WO3 in Pm-3m, no. 221 by PBEsol → atomic volume 14 Å3/atom [experiment: WO3 (P21/c): volume = 13.24 Å³/atom (diffraction)]
InBP2 in R3m, +1.2% biaxial strain in the (0001) plane by PBE → atomic volume 19 Å3/atom